Calculated properties

GFN1-xTB (tight binding) predicts that Si2CGe [Cm] (-1.2% uniaxial strain along [100]) has a theoretical bandgap energy of 0.00 eV.

r²SCAN predicts that B1 strontium monotelluride (biaxially strained by +1.6% in the (001) plane, cell otherwise fixed) has a theoretical bandgap energy of 2.21 eV. In the lab, unstrained SrTe (Fm-3m) shows a smallest direct gap of 3.6 eV (optical spectroscopy).

GW (G0W0 from PBE) predicts that SnSiC2 [P6_3mc, #186] has a theoretical bandgap energy of 2.20 eV.

GGA-PBE gives CoPdF4 [Cmmm] (+1% biaxial strain in the (001) plane) a theoretical bandgap energy of 0.00 eV.